crystal & symmetry & case & measured & functional & remark & result \\
\hline
SrLaCoH$_6$ & F$\bar{4}$3m & - & - & rMS-RPBEl & - & density of states within about 0.2 eV of the Fermi level 0.049 states/eV per atom; spin polarisation near the Fermi level -4.68 %; largest spin moment on one atom 1.258 μB \\
Mg$_6$YAg$_4$ & P$\bar{6}$m2 & neutral Mg vacancy (V$_\text{Mg}$) (13-fold site), 33-atom simulation cell, with respect to the elemental phases & - & HSE06 hybrid DFT & doubtful: it includes the strain energy of another functional's geometry & defect formation energy 1.12 eV \\
K3CoN6O12 & Fm-3 & neutral H interstitial, 44-atom cell, from the pure elements & - & r2SCAN meta-GGA & - & defect formation energy 0.59 eV \\
double perovskite NaLa$_2$RuO$_6$ & - & substitutional Rh impurity at the Ru site (Rh$_\text{Ru}$), 1/4 substitution & - & DFT (PBEsol) & not the ground state; doubtful & net spin moment of the cell 7 μB; largest spin moment on one atom 1.539 μB \\
ordered InP$_{0.5}$As$_{0.5}$ & Pca2$_1$ & (100) facet, 3.6-Å-thick slab & - & GAM & - & ionization energy 5.32 eV \\
MgScRuIrZn$_2$ & P1 & - & - & PET-OMat-S (machine-learned potential) & - & energy of formation -0.34 eV/atom \\
La$_2$YLuO$_6$ & R3 & - & - & HSE06 hybrid DFT & - & energy of formation -3.62 eV/atom \\
MnTe2 & Cmcm & - & MnTe2 (cubic, Pa-3): ordered moment = 5 μB (for Mn, 4.2 K) & rVV10 & - & density of states within about 0.4 eV of the Fermi level 0.328 states/eV per atom; largest spin moment on one atom 3.135 μB \\
TiIrCoSi & F$\bar{4}$3m & substitutional Mg impurity at the Ti site (Mg$_\text{Ti}$), 25% Mg doping & - & r2SCAN+rVV10 & not the ground state & net spin moment of the cell 6 μB; largest spin moment on one atom 1.436 μB \\
CoIn$_6$Bi$_2$ & P$\bar{6}$2m & (10$\bar{1}$0) facet, 6.9-Å-thick slab & - & DFT (PBEsol) & doubtful & density of states within about 0.2 eV of the Fermi level 0.605 states/eV per atom \\
kesterite Cu$_2$ZnSnSe$_4$ & I$\bar{4}$ & substitutional Ir impurity at the Sn site (Ir$_\text{Sn}$), 12.5% Ir doping & - & SOGGA11 & doubtful & net spin moment of the cell 0.238 μB; largest spin moment on one atom 0.074 μB \\
Pb2SeTe & I41/amd & neutral Se vacancy, 32-atom cell, from the pure elements & - & HSE06 hybrid DFT & doubtful: it includes the strain energy of another functional's geometry & defect formation energy 2.57 eV \\
La3Pd2Sn4 & C2/m & - & - & HSE06 hybrid DFT & - & density of states within about 0.2 eV of the Fermi level 0.395 states/eV per atom \\
LiP & P2$_1$/c & (010) facet, 4.9-Å-thick slab & - & DFT (PBEsol) & - & surface energy 0.68 J/m2 \\
Sc3In3Ga2N8 & P2/m & neutral Sc vacancy (site 2 of 2), 32-atom cell, from the pure elements & - & N12 & - & defect formation energy 7.37 eV \\
AgInSeTe & R3m & (11$\bar{2}$0) facet, 4.4-Å-thick slab & - & DFT-LDA & - & ionization energy 5.80 eV \\
scheelite-type BaWO$_4$ & I4$_1$/a & substitutional Gd impurity at the Ba site (Gd$_\text{Ba}$), 1/4 substitution & - & r2SCAN+SOC & doubtful & net spin moment of the cell 7.823 μB; largest spin moment on one atom 6.710 μB; largest orbital moment on one atom, in size 0.130 μB \\
LaFeSi$_2$ & Cmcm & - & - & r2SCAN+SOC & - & density of states within about 0.4 eV of the Fermi level 0.545 states/eV per atom \\
ZnGa$_2$SnN$_4$ & Pmm2 & neutral Ga vacancy (V$_\text{Ga}$), 32-atom simulation cell, with respect to the elemental phases & - & r2SCAN+rVV10 & doubtful: it includes the strain energy of another functional's geometry & defect formation energy 6.79 eV \\
AgCd$_2$GaS$_4$ & I$\bar{4}$2m & (100) facet, 8.6-Å-thick slab & bulk AgCd2GaS4 (Pmn21): band gap = 2.15 eV (300 K) & HSE12 & - & calculated smallest direct gap 2.808 eV \\
wurtzite ZnTe & - & substitutional Ni impurity at the Zn site (Ni$_\text{Zn}$), 1/18 substitution & - & r2SCAN+rVV10 & - & net spin moment of the cell 2 μB; largest spin moment on one atom 1.193 μB \\
Ti$_3$SiO$_8$ & Pm & substitutional Bi impurity at the Ti site (Bi$_\text{Ti}$) (site 3 of 3), 1/6 substitution & - & HSE06 hybrid DFT & - & lattice constant a 5.708 Å; lattice constant b 3.672 Å; lattice constant c 8.923 Å; mean distance from the doped site to its 5 nearest neighbours 2.136 Å; change in volume per atom 1.721 % \\
MgBeZnTe$_3$ & P3m1 & (11$\bar{2}$0) facet, 6.4-Å-thick slab & - & r2SCAN+D3(BJ) & - & electron affinity 3.56 eV \\
L21 Rh$_2$NiSn & - & (110) facet, 4.3-Å-thick slab & - & PBEsol+DMFT & - & largest lasting moment of a d shell in the paramagnet 0.546 μB; largest instantaneous moment of a d shell 1.203 μB; mass enhancement of the quasiparticles 1.851 \\